Computed values

Task: estimate the GGA-PBEsol result for B6AlP5As2 (R3m, #160).
Answer: softest optical mode frequency at q = 0 (negative if unstable) 51.10 cm-1

Q: What does SOGGA give for SnPb3S8 (P422) (remark: doubtful: it includes the strain energy of another functional's geometry)?
A: The formation energy referenced to the I4/mcm phases of PbS2 and SnS2 is 0.845 meV per atom.

Experiment gives unstrained LaFeO3 (Pnma) an ordered moment of 4 μB (for Fe, 290 K, neutron powder diffraction).
Task: estimate the HSE result for rhombohedral lanthanum orthoferrite (-3% uniaxial strain parallel to [0001]).
Answer: maximum local spin moment 4.179 μ_B

Q: What does LDA give for Bi2PbIn2 (C2/m, #12) (remark: doubtful)?
A: The N(E) within ~0.2 eV of EF is 0.376 states/eV per atom.

Q: What does HSE give for PtCoSi (F-43m, #216) (fixed IrPtSi cell)?
A: The N(E) within ~0.2 eV of EF is 0.319 states/eV per atom and the maximum local spin moment is 0.000 μ_B.

Task: estimate the OFR2 result for Pb3Ge2Si (P3m1).
Answer: calculated energy band gap 0.0 eV

Task: estimate the GGA-PBEsol result for IrY2Si2 (P4/mbm, #127).
Answer: E_form -1.0 eV/atom

Task: estimate the r²SCAN result for Li2S (Pnma) (-1.5% biaxial strain in the (100) plane, other dimensions held).
Answer: low-frequency dielectric constant 13

When unstrained CdSe (P63mc) is measured, the band gap is 1.74 eV (300 K).
Task: estimate the HSE12 result for B1 cadmium selenide (+2% (001) biaxial strain) (remark: doubtful).
Answer: calculated direct band gap 1.888 eV

Q: What does SCAN give for Zn3SSe2 (Immm, #71)?
A: The N(E) within ~0.2 eV of EF is 0.185 states/eV per atom.

Q: What does HSE give for Cd2SeTe (I-42d) (at 1 GPa)?
A: The relative volume variation is -2.116 %.

Task: estimate the MACE-MPA-0 (machine-learned potential) result for HfZr3CN3 (I4mm, #107).
Answer: bulk modulus K 254 GPa